Crystal, Space group, Case, Method, Remark, Result, measured
trigonal TiCuAl3, "P3m1, trigonal", -, DFT-PBEsol, -, bulk modulus B 102 GPa, -
monoclinic TlSbF4, "C2, monoclinic", -, DFT-PBEsol, -, min. optical phonon freq. at Γ (imag. as negative) 42.53 cm^-1; one-third of the trace of the high-frequency dielectric tensor 2.987; static refractive index n(0) averaged over directions 1.728, -
orthorhombic VPd, "Pmma, orthorhombic", -, DFT (LDA), -, E_f -0.2 eV/atom, -
Ni2SiO4, Fd-3m, "+1.6% biaxial strain in the (110) plane, other dimensions held", Hartree-Fock, -, maximum local spin moment 1.909 μB; strain energy Es 7.712 meV per atom; ⟨σ∥⟩ (tension positive) 7.820 GPa, "unstrained Ni2SiO4 (Pnma): ordered moment = 2.03 μB (for Ni, 2 K, neutron powder diffraction)"
Ba4Sr6PdPt, C2/m, -, DFT-PBEsol, doubtful: it relaxed to a cell whose proportions differ from the given one's by over 8%, density of states within about 0.4 eV of the Fermi energy 1.024 states/eV per atom; highest Γ-point phonon frequency of the simulation cell 144.3 cm^-1; formation energy referenced to the Immm phases of Ba2Sr3Pd and Ba2Sr3Pt -1.087 meV per atom, -
rhombohedral TaNb3C3, "R3m, rhombohedral", -, r²SCAN+SOC, -, E_f -0.7 eV/atom, -
monoclinic CaThI2Br4, "C2, monoclinic", -, HSE06+D3(BJ), -, CBM effective mass 0.76 m0, -
monoclinic Sn3PbGe8, "Cm, monoclinic", -, DFT-PBEsol, -, theoretical band-gap energy 0.0 eV, -
rhombohedral BaCuZnSn, "R3m, rhombohedral", -, hybrid DFT (HSE06), -, atomic volume 26 A^3/atom, -
NbGaF6, P312, +1.6% biaxial strain in the (0001) plane, DFT-PBEsol, without LO-TO splitting, ω_max(Γ) 650 cm^-1, -
triclinic Sr2IrBiO6, "P-1, triclinic", -, DFT (r2SCAN), not the ground state; doubtful, atomic volume 14 A^3/atom, -
MnRuNiAl, F-43m, +1.5% uniaxial strain along [001], hybrid DFT (HSE06), -, min. optical phonon freq. at Γ (imag. as negative) 198.7 cm^-1, -
orthorhombic Ba2PdO4, "Cmmm, orthorhombic", -, SCAN+rVV10, -, CBM effective mass 2.28 m0, -
wurtzite CdTe, "P63mc, hexagonal", +0.5% uniaxial strain along [0001], sX-LDA, -, theoretical minimum direct band gap 1.338 eV; strain energy Es 0.072 meV per atom; uniaxial stress (tension positive) 0.276 GPa, "CdTe (P63mc): band gap = 1.47 eV (film, UV-Vis absorption)"
tetragonal NbMoV4, "I-4m2, tetragonal", -, DFT-PBEsol, -, atomic volume 14 A^3/atom, -
orthorhombic IrAlS, "Pmn21, orthorhombic", -, PET-OMat-S (machine-learned potential), without LO-TO splitting, ω_max(Γ) 449 cm^-1, -
triclinic Ca4AsP11, "P1, triclinic", -2% biaxial strain in the (100) plane, DFT (r2SCAN), -, first-shell Ca bond distance (max.) 3.800 Å; strain component in the direction normal to (100) 1.190 %, -
rhombohedral PtCoO2, "R-3m, rhombohedral", -1.5% biaxial strain in the (10-10) plane, hybrid DFT (HSE06), -, theoretical band-gap energy 0.0 eV, "unstrained PtCoO2 (delafossite 3R, R-3m): band gap = 0 eV (metallic, no gap)"
cubic Mg6HfO8, "Fm-3m, cubic", -, hybrid DFT (HSE06), -, theoretical band-gap energy 6.2 eV, -
orthorhombic Nb2PtAu, "Cmmm, orthorhombic", -, MACE-MPA-0 (machine-learned potential), -, bulk modulus B 221 GPa, -
monoclinic CaWO4, "P2/c, monoclinic", -, r²SCAN+D3(BJ)-ATM, -, E_f -2.9 eV/atom, "CaWO4 (tetragonal, I41/a): formation enthalpy = -1641 kJ/mol, or -2.835 eV/atom"
hexagonal InAl3S4, "P63mc, hexagonal", -, rVV10, -, theoretical minimum direct band gap 1.776 eV, -
rhombohedral Hg7S4Se3, "R3m, rhombohedral", -, DFT (LDA), -, E_f -0.2 eV/atom, -
hexagonal PbO, "P63mc, hexagonal", -, DFT (LDA), without LO-TO splitting, ω_max(Γ) 505 cm^-1, -